Si₂GeN₄ in P1, neutral V_Si center (site 8 of 8), 28-atom simulation cell; PBE; net spin moment of the cell 4 μB; largest spin moment on one atom 0.636 μB
6H-zinc sulfide, (10-10) surface plane, slab thickness = 10.9 Å; PBEsol; mean distance to the nearest neighbour 2.240 Å; distance between the film's outermost nuclei 10.36 Å; shortest distance between two atoms 2.086 Å
YSc₆AlN₈ in C2/m, neutral V_N center (next to 1 Al, 4 Sc and 1 Y), 32-atom simulation cell; PBE; mean outward shift of the defect site's first shell of neighbours 0.087 Å; largest shift of a host atom 0.099 Å
ordered Mg₀.₅Zn₀.₅O in P-4m2, neutral Mg_Zn center, 32-atom supercell, referenced to the pure elements; PBEsol; defect formation energy -2.35 eV
Mg₆SeTe₅ in Cm; MACE-MPA-0+D3(BJ) (machine-learned potential); energy of formation -0.88 eV/atom
Sn₃PtSe₈ in C2/m; LAK; calculated smallest direct gap 0.927 eV
Co₃NiSi₂ in P2₁/m, (010) surface plane, slab thickness = 5.5 Å; revPBE; density of states within about 0.2 eV of the Fermi level 1.260 states/eV per atom
ordered Ge₀.₅Si₀.₅O₂ in I4₁md, (110) surface plane, slab thickness = 4.3 Å; MACE-MPA-0 (machine-learned potential); surface energy 0.85 J/m2
sodium ferrate(IV) (Na₄FeO₄) in P-1; r2SCAN; largest spin moment on one atom 3.131 μB; vs experimental value: ordered moment 3.36 μB (for Fe, give or take 0.12, at 2 K, by neutron diffraction, on a powder)
paraelectric antimony sulfoiodide, Se_I center, site fraction 1/8; MACE-MPA-0+D3(BJ) (machine-learned potential); substitution energy 1.19 eV
In₂Ga₂SSe₃ in P3m1, Ge_Ga center (next to 1 In and 3 Se), +1% biaxial strain in the (0001) plane (indexed on the ordered cell), 1 in 8; PET-OMat-S+D3(BJ) (machine-learned potential); substitution energy 1.13 eV
SiGe in P21/m, neutral Si-on-Ge antisite (next to 1 Ge and 3 Si), under +2% of biaxial strain in the (001) plane ({110} on the underlying cubic axes), 64-atom cell; HSE06@PBE; calculated widest gap near the Fermi level 0.924 eV; calculated gap between filled and empty levels 0.924 eV; vs experimental value: Si0.5Ge0.5 (alloy, amorphous): optical gap 1.43 eV (film, hydrogenated a-Si,Ge:H, about 50 at.% Ge, magnetron sputtered, Tauc plot)
SnSi₅ in I-4m2, neutral V_Sn center, 30-atom host supercell, Si-rich regime; RPBE (remark: doubtful: it includes the strain energy of another functional's geometry); defect formation energy 1.70 eV
Ca₄F₆BrCl in Pm; PBEsol; shear modulus (Hill average) 20.59 GPa; Young's modulus (Hill average) 53.40 GPa; highest zone-centre vibration of the computed cell 377.9 cm⁻¹; energy of mixing from Ca2F3Cl and Ca2F3Br in the R3m structure 2.010 meV/atom
Ti2InC in P63/mmc, (11-20) surface, 7.8 Å film; r2SCAN; work function 3.38 eV
CaF2-type platinum dialuminide, neutral V_Pt center, 48-atom host supercell, Al-rich regime; LDA (remark: doubtful: it includes the strain energy of another functional's geometry); defect formation energy 0.96 eV
Mg4HfN4 in P-43m, neutral Mg interstitial, 36-atom cell, from the pure elements; MACE-MPA-0+D3(BJ) (machine-learned potential); defect formation energy -1.70 eV
Ta₂TiC₃ in P-3m1, (10-10) surface plane, slab thickness = 5.4 Å; PET-OMat-S (machine-learned potential); surface energy 3.42 J/m2
Ba₂ZnO₃ in C2/c, (001) surface plane, slab thickness = 18.7 Å; PBEsol; mean distance to the nearest neighbour 2.170 Å; distance between the film's outermost nuclei 17.45 Å; shortest distance between two atoms 1.919 Å
TiGeSi2O8 in C2; PBEsol (remark: doubtful: the cell and its end members may not have kept one structure); energy of mixing from GeSiO4 and TiSiO4 in the C2221 structure 13.04 meV/atom
Hf₂Zr₂CN₃ in R-3m; r2SCAN; lattice constant a 3.241 Å; lattice constant c 31.73 Å
Hf₅ZrN₆ in C2/m, (100) surface plane, slab thickness = 13.5 Å; r2SCAN; work function 2.16 eV
chalcopyrite copper indium sulfide in I-42d, (110) surface plane, slab thickness = 5.9 Å; SevenNet-l3i5+D3(BJ) (machine-learned potential); surface energy 0.64 J/m2
ordered Hg₀.₂₅Zn₀.₇₅S in Cm, (010) surface plane, slab thickness = 3.9 Å; LAK (remark: doubtful: it includes the strain energy of another functional's geometry); surface energy 0.33 J/m2